Simulation summary

wurtzite SiC, biaxially strained by +1% in the (10-10) plane; GFN1-xTB (tight binding); V/N 11.5 Å³/atom; vs lab value: unstrained SiC (P63mc): volume = 10.34 Å³/atom (diffraction)
rutile GeO2 (P42/mnm), biaxially strained by +0.5% in the (001) plane; r²SCAN; V/N 9.5 Å³/atom; vs lab value: unstrained GeO2 (P42/mnm): volume = 9.26 Å³/atom (diffraction)
cubic Sr4TeS3 (Pm-3m); DFT-LDA; V/N 28.2 Å³/atom
trigonal GeSi3 (P3m1), -1.5% axial strain in the [0001] direction; GFN1-xTB (tight binding); V/N 22.4 Å³/atom